compound	symmetry	system	theory	result	expt.
LiBO2	#14	-	DFT (r2SCAN)	a-axis lattice constant 5.834 Å; b-axis length 4.357 Å; lattice constant c 6.370 Å	a = 5.853, b = 4.346 Å (monoclinic, infinite BO2 chains, single crystal, P2_1/c setting, single-crystal XRD, on the paper's own axes)
hcp La	-	-	DFT (PBE)	a-axis lattice constant 3.787 Å; lattice constant c 6.068 Å; ρ_calc 6.122 g/cm3; average nearest-neighbor distance 3.740 Å; smallest interatomic separation 3.740 Å	La (hexagonal, P63/mmc): density = 6.15 g/cm³
InGa4AlSb6	#156	germanium dopant on a gallium site (Ge_Ga) (site 3 of 4), 1-in-12 replacement	DFT (PBEsol)	a-axis lattice constant 4.407 Å; lattice constant c 21.35 Å; average distance from the dopant site to its 4 nearest neighbors 2.710 Å; atomic volume change ΔΩ/Ω_0 0.573 %	-
Hf2TiGeO8	Pmmm	-	DFT (PBE)	a-axis lattice constant 3.094 Å; b-axis length 6.625 Å; lattice constant c 6.721 Å; ρ_calc 7.298 g/cm3; average nearest-neighbor distance 1.982 Å; average bond length from Hf to its 6 closest atoms 2.078 Å	-
Co2Pd	#164	gallium dopant on a cobalt site (Ga_Co), 5.56% gallium-substituted, -1% equibiaxial strain in (0001) ∥ cubic {111}	DFT (PBEsol)	a-axis lattice constant 2.562 Å; lattice constant c 6.263 Å; average distance from the dopant site to its 12 nearest neighbors 2.582 Å; atomic volume change ΔΩ/Ω_0 0.282 %	-
HfGe	P-3m1	-	DFT (PBE)	a-axis lattice constant 3.527 Å; lattice constant c 7.636 Å	-
MgGeP2	#122	-	DFT (r2SCAN)	a-axis lattice constant 5.757 Å; lattice constant c 10.62 Å; ρ_calc 3.000 g/cm3; average nearest-neighbor distance 2.382 Å; smallest interatomic separation 2.331 Å	MgGeP2 (sphalerite, F-43m): density = 2.92 g/cm³ (298 K, X-ray)
LaNi2Ge2	#139	-	DFT (PBEsol)	a-axis lattice constant 4.154 Å; lattice constant c 9.781 Å; ρ_calc 7.903 g/cm3; average nearest-neighbor distance 2.533 Å; smallest interatomic separation 2.364 Å	a = 4.187, c = 9.918 Å (CeAl2Ga2 type)
TiWAl6	#123	niobium dopant on a titanium site (Nb_Ti), 1-in-4 replacement	DFT (PBE)	a-axis lattice constant 3.822 Å; lattice constant c 8.454 Å; average distance from the dopant site to its 12 nearest neighbors 2.812 Å; atomic volume change ΔΩ/Ω_0 0.205 %	-
Y2PCl3	P4/mmm	Te substituting for P, 1 in 4	DFT (PBEsol)	a-axis lattice constant 5.558 Å; lattice constant c 5.224 Å; average distance from the dopant site to its 4 nearest neighbors 2.954 Å; atomic volume change ΔΩ/Ω_0 3.096 %	-
Ti2CN	#123	-	DFT (PBEsol)	a-axis lattice constant 3.003 Å; lattice constant c 4.251 Å; ρ_calc 5.275 g/cm3; average nearest-neighbor distance 2.123 Å; smallest interatomic separation 2.123 Å	-
ordered AlP0.5As0.5	#160	zinc dopant on an aluminum site (Zn_Al) (next to 1 As and 3 P), -1.2% biaxial strain in the (0001) plane (cubic {111}), 1 in 14 substituted	DFT (PBEsol)	a-axis lattice constant 3.894 Å; lattice constant c 19.51 Å; average distance from the dopant site to its 4 nearest neighbors 2.381 Å; atomic volume change ΔΩ/Ω_0 0.311 %	-
AgSbO3	Fd-3m	Ge substituting for Sb, 1 in 8	DFT (r2SCAN)	a-axis lattice constant 10.22 Å; average distance from the dopant site to its 6 nearest neighbors 1.896 Å; atomic volume change ΔΩ/Ω_0 -2.009 %	-
CoCu	#12	-	DFT (PBE)	a-axis lattice constant 9.077 Å; b-axis length 2.520 Å; lattice constant c 4.422 Å; ρ_calc 8.873 g/cm3; average nearest-neighbor distance 2.443 Å; angle between the a and c axes of the conventional cell 115.0 deg	-
SrTiNi2Sb2	#160	-	DFT (PBE)	a-axis lattice constant 4.316 Å; lattice constant c 24.22 Å; ρ_calc 6.330 g/cm3; average nearest-neighbor distance 2.562 Å; smallest interatomic separation 2.282 Å	-
B4 ZnO	-	nitrogen dopant on an oxygen site (N_O), 1-in-18 replacement	DFT (PBE)	a-axis lattice constant 3.274 Å; lattice constant c 5.310 Å; average distance from the dopant site to its 4 nearest neighbors 1.956 Å; atomic volume change ΔΩ/Ω_0 -0.027 %	-